monoclinic Al₂B₄SbAs₅ (No. 8) / SevenNet-l3i5 (machine-learned potential) / V/N 17.3 Å³/atom
orthorhombic Ni-Ru-Al compound NiRuAl₃ (No. 63) / HSE12s+SOC / calculated band gap 0.00 eV
triclinic Ca₂CrP₃ (calcium chromium phosphide) (No. 2), -3% biaxial strain in (001), no Poisson relaxation / PBEsol / calculated band gap 0.00 eV
tetragonal Ba₂CdH₆ (barium cadmium hydride) (No. 139) / LDA (VWN) (remark: doubtful) / hole effective mass mh* harmonically averaged over directions 0.257 m0
palmierite-type Sr₃V₂O₈, -1.5% uniaxial deformation along [11̄00] / r2SCAN / lattice constant a 5.562 Å / c-axis lattice parameter 20.23 Å / density ρ 4.484 g/cm3 / average distance from each atom to its closest neighbor 1.888 Å / shortest O–neighbor distance in the first coordination shell 1.700 Å / longest O bond length in the first coordination shell 1.718 Å [observed: unstrained Sr3V2O8 (R-3m): a = 5.619, c = 20.105 Å (powder, 295 K, combined X-ray and neutron Rietveld refinement)]
tetragonal SrGeTe₂ (No. 123) / optB88-vdW (remark: doubtful: it includes the strain energy of another functional's geometry) / heat of formation -0.87 eV per atom
trirutile MgTa₂O₆, -1.5% uniaxial deformation along [110] / r²SCAN+SOC / electron band mass 1.49 m0
rhombohedral FeZnPb₂O₆ (iron zinc lead oxide) (No. 146), +1.5% uniaxial deformation along [0001] / PET-OMat-S (machine-learned potential) / V/N 13.1 Å³/atom